Calculated properties

Q: What does HSE give for Si substituting for Ge (site 1 of 2) in Ag4HgGe2S7 [Cc] (1 in 4)?
A: The theoretical width of the largest electronic gap close to EF is 1.702 eV and the theoretical gap between the highest occupied and lowest unoccupied levels is 1.702 eV.

Q: What does HSE give for Co on the Rh site (CoRh) in BiRhF6 [R-3] (1 out of 4) (remark: doubtful)?
A: The theoretical width of the largest electronic gap close to EF is 1.377 eV.

Q: What does DFT-LDA give for F substituting for O (site 4 of 7) in Y3TaO7 [P-1] (1 in 28)?
A: The theoretical width of the largest electronic gap close to EF is 2.928 eV and the theoretical gap between the highest occupied and lowest unoccupied levels is 0.347 eV.

Q: What does HSE give for Pd on the Ag site (PdAg) in chalcopyrite silver gallium selenide (1 out of 10)?
A: The theoretical width of the largest electronic gap close to EF is 1.308 eV, the theoretical gap between the highest occupied and lowest unoccupied levels is 1.308 eV, the total spin magnetic moment of the cell is 1 μB and the largest on-site spin moment is 0.629 μB.
In experiments on undoped AgGaSe2 (chalcopyrite, I-42d), the band gap is 1.8 eV (298 K).

Q: What does HSE06+D3(BJ) give for Ga8Te3Se5 [Pm]?
A: The theoretical width of the largest electronic gap close to EF is 1.368 eV and the theoretical gap between the highest occupied and lowest unoccupied levels is 1.368 eV.

Q: What does r²SCAN+D4 give for the neutral Ga vacancy (VGa) (site 6 of 6) in InGa6P7 [R3m] (42-atom supercell) (remark: doubtful: the moment doesn't fit the electron count, so bands are partly filled on this k-mesh)?
A: The theoretical width of the largest electronic gap close to EF is 0.795 eV and the theoretical gap between the highest occupied and lowest unoccupied levels is 0.000 eV.

Q: What does rVV10 give for the neutral Se vacancy (VSe) (site 5 of 5) in Nb2Se9 [C2/c] (44-atom supercell)?
A: The theoretical width of the largest electronic gap close to EF is 0.406 eV and the theoretical gap between the highest occupied and lowest unoccupied levels is 0.406 eV.

Task: estimate the evGW0@r²SCAN result for Mg2HgZn3S6 [Cm].
Answer: theoretical width of the largest electronic gap close to EF 3.041 eV and theoretical gap between the highest occupied and lowest unoccupied levels 3.041 eV

Q: What does B3PW91 give for a neutral Cs antisite on the K site (CsK) in CsK2ScP2O8 [P-3m1] (28-atom supercell)?
A: The theoretical width of the largest electronic gap close to EF is 6.330 eV and the theoretical gap between the highest occupied and lowest unoccupied levels is 6.330 eV.

Task: estimate the GGA-PBEsol result for Ba on the Cs site (BaCs) in CsAuH3 [I4/mmm] (1 out of 6).
Answer: theoretical width of the largest electronic gap close to EF 1.575 eV and theoretical gap between the highest occupied and lowest unoccupied levels 0.000 eV

Task: estimate the GGA-PBEsol result for Pb on the Sn site (PbSn) in Na3Sn2F6Cl [R-3c] (1 out of 4).
Answer: theoretical width of the largest electronic gap close to EF 2.922 eV and theoretical gap between the highest occupied and lowest unoccupied levels 2.922 eV
Measurements on undoped Na3Sn2F6Cl (R-3c) find a band gap of 3.88 eV (UV-vis-NIR diffuse reflectance).

Q: What does PBE0 give for YLuGe2O7 [C2]?
A: The theoretical width of the largest electronic gap close to EF is 6.550 eV and the theoretical gap between the highest occupied and lowest unoccupied levels is 6.550 eV.

Q: What does HSE give for Zn7S4Se3 [R3m]?
A: The theoretical width of the largest electronic gap close to EF is 2.599 eV and the theoretical gap between the highest occupied and lowest unoccupied levels is 2.599 eV.

Q: What does GW (G0W0 from HSE06) give for Sc on the Ta site (ScTa) in M'-yttrium tantalate [P2/c] (1 out of 4)?
A: The theoretical width of the largest electronic gap close to EF is 3.678 eV and the theoretical gap between the highest occupied and lowest unoccupied levels is 2.404 eV.
Experimentally, YTaO4 (P2/c) has an optical gap of 5.1 eV (at an unstated temperature, from absorption and luminescence, on a powder).

Task: estimate the optB86b-vdW result for the neutral O vacancy (VO) (site 1 of 2) in silver metaborate [C2/m] (32-atom supercell).
Answer: theoretical width of the largest electronic gap close to EF 1.548 eV and theoretical gap between the highest occupied and lowest unoccupied levels 1.548 eV

Q: What does HSE give for HgZn7S6Se2 [P3m1]?
A: The theoretical width of the largest electronic gap close to EF is 2.053 eV and the theoretical gap between the highest occupied and lowest unoccupied levels is 2.053 eV.

Q: What does HSE give for a neutral I vacancy (site 2 of 3) in KNa4I5 [Immm] (30-atom cell)?
A: The theoretical width of the largest electronic gap close to EF is 3.389 eV, the theoretical gap between the highest occupied and lowest unoccupied levels is 0.411 eV, the total spin magnetic moment of the cell is 1 μB and the largest on-site spin moment is 0.032 μB.

Q: What does r²SCAN give for I substituting for Te in Zn3S2Te [P3m1] (1 in 4)?
A: The theoretical width of the largest electronic gap close to EF is 1.142 eV and the theoretical gap between the highest occupied and lowest unoccupied levels is 0.000 eV.

Q: What does HSE give for Br on the Se site (BrSe) in SrSe2 [C2/c] (1 out of 16)?
A: The theoretical width of the largest electronic gap close to EF is 0.945 eV and the theoretical gap between the highest occupied and lowest unoccupied levels is 0.000 eV.

Q: What does HSE give for vanadium on the Ga site in hexagonal gallium nitride (1 out of 24) (remark: doubtful)?
A: The theoretical width of the largest electronic gap close to EF is 2.281 eV.
As measured, undoped GaN (hexagonal, P63mc) has a band gap of 3.4 eV.

Q: What does HSE give for a neutral P antisite on the Pb site (PPb) in KPbP [P6_3mc] (24-atom supercell)?
A: The theoretical width of the largest electronic gap close to EF is 0.283 eV and the theoretical gap between the highest occupied and lowest unoccupied levels is 0.000 eV.

Q: What does HSE give for the neutral F vacancy (VF) in SrZn2F6 [P-31m] (27-atom supercell)?
A: The theoretical width of the largest electronic gap close to EF is 4.065 eV, the theoretical gap between the highest occupied and lowest unoccupied levels is 1.363 eV, the total spin magnetic moment of the cell is 1 μB and the largest on-site spin moment is 0.081 μB.

Task: estimate the HSE result for NaH2S2O4 [C2].
Answer: theoretical width of the largest electronic gap close to EF 5.224 eV and theoretical gap between the highest occupied and lowest unoccupied levels 5.224 eV

Task: estimate the BEEF-vdW result for the neutral O vacancy (VO) (site 5 of 10) in HfWO5 [Pm] (28-atom supercell) (remark: doubtful: the moment doesn't fit the electron count, so bands are partly filled on this k-mesh).
Answer: theoretical width of the largest electronic gap close to EF 1.353 eV and theoretical gap between the highest occupied and lowest unoccupied levels 0.000 eV

Task: estimate the HSE result for a neutral Ge-on-Si antisite (site 1 of 6) in GeSi5 [C2] (48-atom cell).
Answer: theoretical width of the largest electronic gap close to EF 1.066 eV and theoretical gap between the highest occupied and lowest unoccupied levels 1.066 eV

Task: estimate the HSE result for Sr on the Rb site (SrRb) in RbKAgP [Amm2] (1 out of 8).
Answer: theoretical width of the largest electronic gap close to EF 1.698 eV and theoretical gap between the highest occupied and lowest unoccupied levels 0.000 eV

Q: What does BLYP give for a neutral Zn antisite on the Se site (ZnSe) (site 1 of 2) in Cd5ZnS4Se2 [P3m1] (36-atom supercell)?
A: The theoretical width of the largest electronic gap close to EF is 0.622 eV and the theoretical gap between the highest occupied and lowest unoccupied levels is 0.622 eV.

Task: estimate the WC result for Na2Li2CaBi2 [R-3m].
Answer: theoretical width of the largest electronic gap close to EF 0.378 eV and theoretical gap between the highest occupied and lowest unoccupied levels 0.378 eV

Q: What does r²SCAN give for a neutral P-on-Al antisite in Ga3Al2P3Sb2 [Cm] (30-atom cell)?
A: The theoretical width of the largest electronic gap close to EF is 0.388 eV and the theoretical gap between the highest occupied and lowest unoccupied levels is 0.388 eV.

Q: What does HSE06+D3(BJ) give for an Er-on-In substitution in In1 Si1 Te3 [P3̄1m, trigonal] (on 1 of 6 sublattice sites)?
A: The theoretical width of the largest electronic gap close to EF is 0.847 eV, the theoretical gap between the highest occupied and lowest unoccupied levels is 0.847 eV, the total spin magnetic moment of the cell is 3 μB and the largest on-site spin moment is 3.007 μB.

Q: What does MVS give for LiCd2AlSe4 [I-4]?
A: The theoretical width of the largest electronic gap close to EF is 3.030 eV and the theoretical gap between the highest occupied and lowest unoccupied levels is 3.030 eV.

Task: estimate the DD-RSH-CAM result for hexagonal InGaO3.
Answer: theoretical width of the largest electronic gap close to EF 4.630 eV and theoretical gap between the highest occupied and lowest unoccupied levels 4.630 eV
In experiments on InGaO3 (β-Ga2O3 type, C2/m), the band gap is 3.3 eV (approximate).